Q: What does DFT (PBE) give for Pt (platinum)?
A: The atomic volume is 15.6 A^3/atom.
In experiments on it, the volume is 15.08 Å³/atom (diffraction).

Q: What does DFT (LDA) give for wurtzite CdTe (P63mc) (-1% uniaxial strain along [1-100])?
A: The hole effective mass mh* harmonically averaged over directions is 0.154 mₑ, the E(ε) − E(0) is 0.434 meV/atom and the uniaxial stress (tension positive) is -0.410 GPa.
When unstrained CdTe (F-43m) is measured, the hole mass is 0.72 m_e.